formula	space group	case	method	remark	result	experimental value
rhombohedral BaTiO3	R3m	at 3 GPa	DFT (LDA)	-	average volume per atom 12.2 Å³ per atom	BaTiO3 (R3m) at ambient pressure: volume 12.84 Å³/atom (diffraction)
half-Heusler SnInLi	-	-	DFT-PBE	-	enthalpy of formation -0.20 eV/atom	-
AlGaAsSb	I212121	-	DFT-PBEsol	-	longitudinal sound speed in the polycrystalline material 4.758 km/s; polycrystalline transverse sound velocity 2.707 km/s; Debye temperature from elastic constants 303.5 K	-
AuI	P42/ncm	+4.5% biaxial strain in the (001) plane	PET-OMat-S+D3(BJ) (machine-learned potential)	-	average volume per atom 32.6 Å³ per atom	unstrained AuI (P42/ncm): volume 32.48 Å³/atom (diffraction)
2H-copper(I) gallium oxide	P63/mmc	+1% (11-20) biaxial strain	DFT (LDA)	-	out-of-plane strain normal to (11-20) -0.791 %	-
TiO2(B)	C2/m	-3% biaxial strain in the (001) plane	DFT (LDA)	-	effective mass of electrons 1.68 mₑ	unstrained TiO2 (anatase, I41/amd): electron mass 1 m_e (approximate)
Zr4CP4	I4/mmm	-0.75% (001) biaxial strain	SevenNet-0 (machine-learned potential)	without LO-TO splitting	highest optical phonon frequency at Γ 366 cm-1	-
MoReO6	P4/mmm	+2% biaxial strain in (001), no Poisson relaxation	PET-MAD-S 1.6 (machine-learned potential)	-	strain energy 19.98 meV per atom; mean biaxial stress (tension positive) 11.36 GPa	-
SrTiO3 (strontium titanium trioxide)	P4mm	-	DFT-PBE	-	orientationally averaged electronic relative permittivity εr,∞ 6.184; static refractive index n(0) averaged over directions 2.487; birefringence n∥ − n⊥ relative to the optic axis -0.001	SrTiO3 (Pm-3m): electronic permittivity 6.1 (from refractive index squared), refractive index 2.49; SrTiO3 (phase not stated): size of the birefringence 0.001 (single crystal, 99% 18O-substituted, ferroelectric, approximate low-temperature maximum, zero field, rotating analyzer)
In2AlBZrO6	R3m	-	DFT-PBEsol	doubtful: it relaxed to a cell whose proportions differ from the given one's by over 8%	average volume per atom 13.1 Å³ per atom	-
GaInP2	Pmn21	uniaxially strained by +1% along [100]	DFT-PBEsol	-	harmonic mean of the directional hole effective masses 0.165 mₑ; strain energy 0.707 meV per atom; tension-positive uniaxial stress 1.044 GPa	-
ScAlN2	P3m1	-	PBE0	-	calculated band gap 5.13 eV	-